DFT results

r2SCAN gives Ga5AlN3P3 [P3m1] a cell parameter a of 3.504 angstrom and a c-axis length of 17.34 angstrom.
MEAM (force field) predicts that the (11-20) surface of L11 PtCo [R-3m] (5.4 Å film) has a surface energy σ of 2.31 J m⁻².
rVV10 gives a 2D form of MgSn2GeO4 [Pm] (1 monolayer) (remark: doubtful) an average electron effective mass of 0.66 m_e.
r2SCAN predicts that Ba2Fe4P3Br3 [Amm2] has a computed band gap of 0.00 eV.
AM05 predicts that CuAl7 [Cmmm] (remark: doubtful: the k-mesh, or the interpolation on it, may be too coarse) has a DOS near E_F (about ±0.2 eV) of 0.363 states/eV per atom.
TPSS gives Al4Sb3N [P-43m] a computed band gap of 0.00 eV.
PBE+D3(BJ) gives a sheet of ZrTiSe3Te [Pm] (2 layers) a mean NN distance of 2.621 angstrom, a thickness d from the bottommost to the topmost atom of 9.725 angstrom and an average spacing between adjacent layers of 6.211 angstrom.
PBE predicts that the (11-20) surface of gold gallium telluride (AuGaTe2) [R3m] (slab thickness = 6.8 Å) has a mean NN distance of 2.637 angstrom, a distance between the top and bottom atomic planes of the slab of 5.292 angstrom and a closest atom–atom distance of 2.581 angstrom.
As measured, GeO2 (P42/mnm) has a volume of 9.26 Å³/atom (diffraction). LDA gives GeO2 [P63/mmc] a volume of 19.9 Å^3/atom.
r2SCAN+rVV10 predicts that silver indium bismuth oxide (Ag3In2BiO6) [C2/m] has a G_VRH of 25.66 GPa, an aggregate Young's modulus Y (VRH) of 71.87 GPa, a Poisson's ratio (Hill) of 0.401, a longitudinal sound speed in the polycrystalline material of 4.514 km/s, a shear sound speed (polycrystalline) of 1.838 km/s and a Debye temperature from elastic constants of 247.8 K.
PBEsol predicts that the (110) surface of eta-AuSn4 [Ccce] (11.5 Å film) has a surface energy σ of 0.57 J m⁻².
When ScAlO3 (GdFeO3-type perovskite, Pnma) is measured, the bulk modulus is 218 GPa (isothermal, from high-pressure compression). MACE-MPA-0 (machine-learned potential) predicts that scandium aluminate [R3c] has a bulk elastic modulus of 180 GPa.
r2SCAN+rVV10 gives zinc substituting for gallium (4-fold site) in inverse spinel magnesium gallate [Imma] (site fraction 1/16) a total magnetic moment per cell of 1 μB and a largest single-site spin moment (m_max) of 0.153 μB.
PBE gives cobalt nickel silicide (CoNiSi4) [C2/m] a DOS near E_F (about ±0.4 eV) of 0.187 states/eV per atom.
PBEsol predicts that Li2CdSnGe2 [R3m] has a cell parameter a of 4.451 angstrom and a c-axis length of 21.80 angstrom.
Experiment gives LuVO4 (I41/amd) a band gap of 3.8 eV (single crystal). PBEsol gives scheelite-type LuVO4 [I41/a] a computed largest E_g near the Fermi energy of 2.409 eV and a computed gap between the highest occupied and lowest unoccupied levels of 2.409 eV.
r2SCAN gives a 2D form of MoSTe (remark: doubtful) an ionization potential of 6.02 eV.
vdW-DF predicts that the (11-20) surface of WC-type niobium nitride (slab thickness = 5.9 Å) has a DOS near E_F (about ±0.2 eV) of 0.658 states/eV per atom.
PBEsol predicts that the (11-20) surface of KAsF6 [R-3] (11.1 Å film) has a surface energy σ of 0.06 J m⁻².
PBE+D3(BJ) predicts that gallium iron selenide (Ga7FeSe8) [Cm] (two solute atoms far from each other) has a pair interaction energy (negative = attractive) of -0.127 eV.
r2SCAN+D3(BJ) gives a neutral vacant cesium site in CsGaS2-mC16 [C2/c] (32-atom host supercell) a largest single-site spin moment (m_max) of 0.058 μB.
PBE+D3(BJ) predicts that Bi3SbSeTe5 [Pm] (remark: doubtful: the gap is so narrow that the bands may be inverted) has a hole eff. mass (directional harmonic avg.) of 0.085 m_e.
r2SCAN gives the (110) surface of RuCoNiAl intermetallic [F-43m] (slab thickness = 6.1 Å) a net magnetization of 0.82 Bohr magnetons per atom.
PBE gives the (101) surface of ditungsten boride [I4/mcm] (slab thickness = 7.3 Å) a mean NN distance of 2.292 angstrom, a distance between the top and bottom atomic planes of the slab of 5.606 angstrom and a closest atom–atom distance of 2.130 angstrom.